Calculated properties

At the PET-OMat-S (machine-learned potential) level, orthorhombic MgIn2Sn [Cmmm, no. 65] shows a B_0 of 41 GPa. At the r2SCAN level, monoclinic YSc2In2N5 (100) [C2/m, no. 12] (14.0 Å film) shows a computed VBM–CBM gap of 0.00 eV. According to rSCAN, orthorhombic NiGe [Pnma] (remark: doubtful: it includes the strain energy of another functional's geometry) has a heat of formation of -0.26 eV/atom. At the r2SCAN level, PtPd5Si3 [Amm2] shows a unit-cell edge length a of 3.559 Å, a unit-cell parameter b of 11.09 Å, a c-axis length of 6.487 Å, a crystal density of 10.53 g/cm3, a ⟨d_NN⟩ of 2.450 Å and a smallest interatomic separation of 2.384 Å. At the PBEsol level, a neutral gold vacancy (next to 2 Ag, 6 Au and 3 In) in trigonal Au3AgIn [P3m1, no. 156] (30-atom cell) (remark: doubtful) shows an electronic density of states near the Fermi level (within about 0.4 eV) of 0.306 states/eV per atom. According to HSE06@PBE, CdH2O2 [P-3m1] has a computed max. energy gap near E_F of 3.321 eV and a computed gap between the highest occupied and lowest unoccupied levels of 3.321 eV. When CdH2O2 (P-3m1) is measured, the band gap is 4.45 eV (nanostructure, 40 nm, optical absorption). At the r2SCAN+rVV10 level, an arsenic atom occupying a bismuth lattice site in trigonal BaMg2Bi2 [P-3m1, no. 164] (1 in 12) (remark: doubtful: it includes the strain energy of another functional's geometry) shows an energy of substitution of -0.74 eV. According to PBE+D3(BJ), Al2TeSe [P-6m2] has a volume of 27.5 Å3/atom. At the PET-OMat-S (machine-learned potential) level, a neutral ruthenium vacancy in tetragonal Ru2HgSi [P4/mmm, no. 123] (32-atom cell, from the pure elements) shows a ΔE_f of 0.46 eV. At the PBEsol level, the (111) surface of Cu [Fm-3m] (16.8 Å film) shows a vacuum work function of 4.87 eV. In experiments on it, the work function is 4.94 eV (fcc, (111) face, photoemission spectral width with He I). At the r2SCAN+rVV10 level, a neutral sulfur vacancy in rhombohedral PbCdSSe [R3m, no. 160] (28-atom cell) shows an average displacement of first-nearest-neighbor atoms away from the defect site of -0.012 Å and a largest host-atom relaxation distance of 0.200 Å. At the PBE level, a tellurium atom occupying a bromine lattice site in B1 NaBr (1 in 16) shows a unit-cell edge length a of 6.075 Å, a ⟨d⟩ from the doped site to its 6 NNs of 3.152 Å and a change in average atomic volume of 2.013 %. At the PBEsol level, monoclinic SbPO4 (010) [P2_1/m, no. 11] (7.3 Å film) shows a conduction band minimum below the vacuum level of 3.02 eV. At the PBE level, an iron atom occupying a cobalt lattice site in trigonal CoSe [P-3m1, no. 164] (1 in 18) (remark: doubtful) shows an electronic density of states near the Fermi level (within about 0.4 eV) of 0.915 states/eV per atom. At the LDA level, YSc2AlN4 [R3m] shows a volume of 10.9 Å3/atom. According to PBE, triclinic W12TaMo [P-1, no. 2] has a computed VBM–CBM gap of 0.00 eV.